Computed values

compound & space group & system & experiment & theory & remark & result \\
\hline
BaAg2HfSe4 & I222, no. 23 & - & - & PBEsol & doubtful & orientationally averaged electronic relative permittivity εr,∞ 8.333; long-wavelength refractive index n∞ averaged over polarisation directions 2.887 \\
Ca2Ni4AlSi3 & C222, no. 21 & Si-site Sb (Sb_{Si}) (4-fold site), 1/9 substitution & - & OFR2 & - & electronic DOS in a window of about ±0.4 eV centered on the Fermi energy 0.596 states/eV per atom \\
TaTi3Mo2Pt2 & I4mm, no. 107 & - & - & PET-OMAD-S (machine-learned potential) & - & isotropic aggregate VS 2.294 km s⁻¹; elastic Debye temperature θD 307.6 K \\
PbPdO2 & Imma, no. 74 & neutral vacant Pd site (Va_{Pd}), periodic cell with 32 atoms & - & r2SCAN+rVV10 & - & electronic DOS in a window of about ±0.4 eV centered on the Fermi energy 0.326 states/eV per atom \\
(110)-oriented HfWO4 surface & I41md, no. 109 & film 4.8 angstroms in thickness & - & r2SCAN+D3(BJ)-ATM & - & E_vac − E_VBM 4.50 eV \\
(10-10)-oriented BaRh2Zn surface & R-3m, no. 166 & film 7.7 angstroms in thickness & - & HISS+SOC & - & work function Φ 3.23 eV \\
Ti8N3O & C2/m, no. 12 & neutral interstitial N (N_{i}), 36-atom simulation cell, with respect to the elemental phases & - & HSE06 & doubtful: it includes the strain energy of another functional's geometry & E_f -3.31 eV \\
Si & C2/m, no. 12 & - & Si (Fd-3m): volume = 20.02 Å³/atom (300 K, diffraction) & PBEsol & - & cell volume per atom 21.5 Å3/atom \\
(100)-oriented MgNiSn2 surface & Cmmm, no. 65 & film 11.5 angstroms in thickness & - & HSE12s & - & electronic DOS in a window of about ±0.2 eV centered on the Fermi energy 0.384 states/eV per atom \\
Mo2V2S7Te & P3m1, no. 156 & neutral antisite Te on the S sublattice (Te_{S}) (site 6 of 7), 36-atom simulation cell, with respect to the elemental phases & - & r2SCAN+D3(BJ) & - & E_f 1.07 eV \\
(100)-oriented Nb2Pd surface & I4/mcm, no. 140 & film 9.5 angstroms in thickness & - & BEEF-vdW & - & work function Φ 4.34 eV \\
Yb2AgAuIn4 & Amm2 & - & - & PET-OMat-S (machine-learned potential) & - & G_VRH 21.95 GPa; Young's modulus (Voigt–Reuss–Hill average) 59.70 GPa; frequency of the highest optical mode at Γ in the computed cell 155.3 cm^-1; energy of mixing ΔE_mix (reference states: YbAuIn2 and YbAgIn2, both in space group Cmcm) 2.712 meV per atom; ν_VRH 0.360; speed of sound (longitudinal, polycrystalline) 3.167 km s⁻¹ \\
Ba4SbSe2Br & I4/mmm, no. 139 & - & - & PBEsol & - & lattice constant a 6.690 angstrom; c 13.43 angstrom \\
PtAu3 & P-6m2, no. 187 & Pt-site Pd (Pd_{Pt}), 1/9 substitution & - & LDA & doubtful & electronic DOS in a window of about ±0.4 eV centered on the Fermi energy 0.428 states/eV per atom \\
Zr3N2 & R-3c, no. 167 & neutral interstitial Zr (Zr_{i}), periodic cell with 30 atoms & - & optB88-vdW & - & electronic DOS in a window of about ±0.4 eV centered on the Fermi energy 0.503 states/eV per atom \\
W3SnS7Se & P3m1, no. 156 & S-site Bi (Bi_{S}) (site 7 of 7), 1/21 substitution & - & rVV10 & - & substitutional energy 2.76 eV \\